Bi2Sb2SeTe5, Sn substituting for Sb (next to 1 Se and 5 Te) in a sheet, 1 in 4 by DFT (PBEsol) → unit cell dimension a 4.233 angstrom, cell length b 7.364 angstrom, thickness d from the bottommost to the topmost atom 7.462 angstrom, avg. dopant–NN distance (6 neighbors) 3.029 angstrom, per-atom area change ΔA/A0 -0.089 %
L12 Pt₃Mn (#221) by r2SCAN meta-GGA → net magnetic moment μ 1.15 μ_B/atom; vs lab value: saturation moment per atom 1.01 μB
orthorhombic MoWN₂ (#25) by DFT (PBEsol) → density of electronic states g(E) within roughly 0.4 eV on either side of the Fermi level 0.535 states/eV per atom
tetragonal Si₂CGe (#115) by DFT (PBE) → density of electronic states g(E) within roughly 0.4 eV on either side of the Fermi level 0.193 states/eV per atom
(010) monoclinic SnHfO₄ surface (#11), film thickness 6.9 Å by RPBE → ionization potential (IP) 6.55 eV
Mg2Ag (I4/mmm), Cd substituting for Mg, 1 in 18 by r2SCAN meta-GGA (remark: doubtful) → substitution energy 0.01 eV
MgTa2O6 (P42/mnm), neutral Mg vacancy, 36-atom cell, from the pure elements by SCAN (remark: doubtful: it includes the strain energy of another functional's geometry) → E_f 9.96 eV
hexagonal Cr₂Rb₃Cl₉ (#194), Se_Cl (4-fold site), 1 out of 18 by r2SCAN meta-GGA → net spin magnetic moment per cell 11 Bohr magnetons, largest local magnetic moment (spin contribution) 2.649 Bohr magnetons
In3Ga3S2Se4 (Cm), sheet, 1 layer by HSE06@PBE → theoretical Eg (direct) 2.587 eV
orthorhombic BiLi₉Sb₂ (#71) by vdW-DF2 → E_f -0.61 eV per atom
Al₂Co, film with its surfaces parallel to the (001) planes, ca. 8 Å thick by DFT (PBEsol) (remark: doubtful) → density of electronic states g(E) within roughly 0.2 eV on either side of the Fermi level 1.095 states/eV per atom
orthorhombic HgCd₂S₃ (#36) by rev-vdW-DF2 → E_f -0.57 eV per atom